Simulation summary

| formula | space group | system | functional | remark | result | experimental value |
|---|---|---|---|---|---|---|
| ZnHfSi2O7 | C2, No. 5 | - | GGA-PBE | - | V/N 11.8 Å3/atom | - |
| intermetallic PdNi | Pmmn, No. 59 | FM | DFT-LDA | - | ΔE_f 0.06 eV/atom | - |
| Cu3HgC (copper mercury carbide) | Pm-3m, No. 221 | - | GGA-PBE | without LO-TO splitting | highest Γ-point phonon frequency 549 cm^-1 | - |
| B1 ZnO | - | - | SevenNet-l3i5+D3(BJ) (machine-learned potential) | - | G_H 66.09 GPa; Young's modulus E in the Hill approximation 176.6 GPa; relative energy E_rel (reference: P42/mnm structure) 59.88 meV per atom; ν_H 0.336; isotropic aggregate V_P 6.277 km/s; transverse sound velocity v_t of the polycrystalline aggregate 3.121 km/s | ZnO (P63mc): shear modulus = 45.5 GPa (298 K, isotropic average from single-crystal elastic constants), Young's modulus = 116 GPa (ceramic, 298 K, 1.8% porosity), longitudinal speed of sound = 6.37 km/s (303 K), transverse speed of sound = 2945 m/s (single crystal, thickness shear mode); ZnO (hexagonal, P63mc): Poisson's ratio = 0.358 (293 K, polycrystal average from single-crystal data) |
| ordered Mg0.5Zn0.5Se | P3m1, No. 156 | 38% unlike-species pairs, P3m1 ordering | GGA-PBEsol | - | ΔE_f -0.90 eV/atom | - |
| TiSi2O6 | C2, No. 5 | constrained to the Si2GeO6 lattice | RPBE | doubtful | direction-averaged hole mass m_h (harmonic mean) 2.232 m₀ | - |
| intermetallic LiPt7 | Fm-3m, No. 225 | - | DFT-LDA | - | V/N 14.3 Å3/atom | volume = 14.41 Å³/atom (diffraction) |
| ScGaO3 (scandium gallium oxide) | R3c, No. 161 | - | GGA-PBEsol | - | V/N 10.6 Å3/atom | - |
| HfWTi2O8 (hafnium tungsten titanium oxide) | P-4m2, No. 115 | under biaxial strain of +1% in the (110) plane | GGA-PBE | - | a 3.925 Å; c 9.894 Å; density ρ 6.387 g/cm3; average nearest-neighbor distance 1.986 Å; shortest Hf–neighbor distance in the first coordination shell 2.034 Å; longest Hf–neighbour distance in the first coordination sphere 2.146 Å | - |
| WMoN2 | P-6m2 | - | optB88-vdW | - | electronic density of states near the Fermi level (within about 0.4 eV) 0.401 states/eV per atom | - |
| In2AlAsSb2 | Imm2 | at 4.5 GPa | GLLB-SC | - | computed electronic band gap 0.95 eV | - |
| ordered PbHf0.5Ti0.5O3 | P4/mmm, No. 123 | - | r2SCAN+rVV10 | - | ΔE_f -2.67 eV/atom | - |
| MgSnO2 (magnesium tin oxide) | Imma, No. 74 | - | PBE+D3(BJ) | - | V/N 16.4 Å3/atom | - |
| Bi3SbTe6 | - | nanosheet, uniaxially strained by +2.4% along a shortest lattice vector | GGA-PBE | - | VBM depth below vacuum 5.32 eV | - |
| YScInN3 (yttrium scandium indium nitride) | C2/m, No. 12 | under 12 GPa pressure | GGA-PBEsol | - | direction-averaged hole mass m_h (harmonic mean) 0.543 m₀ | - |
| In7PAs3Sb3 | Imm2, No. 44 | -3% (001) biaxial strain, out-of-plane dimension fixed | PET-OMAD-S (machine-learned potential) | - | strain energy per atom 19.76 meV per atom; direction-averaged in-plane stress σ_ip (positive for tension) -3.699 GPa | - |
| WTi4C5 (tungsten titanium carbide) | R-3m, No. 166 | - | TPSS | - | electronic density of states near the Fermi level (within about 0.2 eV) 0.240 states/eV per atom | - |
| LuScSi2O7 | C2/m, No. 12 | 67% unlike-species pairs, C2 ordering | r²SCAN | - | V/N 12.0 Å3/atom | - |
| intermetallic Co2PdNi | P-6m2, No. 187 | - | EAM (force field) | - | bulk modulus B 173 GPa | - |
| tetragonal BaTiO3 | P4mm, No. 99 | -3% [001] uniaxial strain | rigid-ion Morse (force field) | doubtful | strain energy per atom 5.209 meV per atom; uniaxial stress σ (positive in tension) -4.457 GPa | - |
| Ba2OsGaO6 (barium osmium gallium oxide) | Fm-3m, No. 225 | - | MACE-MPA-0 (machine-learned potential) | not the ground state | wavenumber of the lowest-lying optical phonon at the Brillouin zone centre (negative if imaginary) 121.0 cm^-1 | - |
| AuInO2 (gold indium oxide) | R-3m, No. 166 | - | MACE-MPA-0 (machine-learned potential) | - | bulk modulus B 108 GPa | - |
| HfTa4C5 (hafnium tantalum carbide) | C2/m, No. 12 | -1.6% [010] uniaxial strain | GGA-PBEsol | - | a 10.54 Å; b-axis lattice constant 3.110 Å; c 7.782 Å; density ρ 14.42 g/cm3; average nearest-neighbor distance 2.217 Å; shortest Hf–neighbor distance in the first coordination shell 2.255 Å | - |
| ordered Ge0.25Si0.75 | P3m1, No. 156 | under 0.5 GPa pressure | GFN1-xTB (tight binding) | - | computed electronic band gap 0.39 eV | - |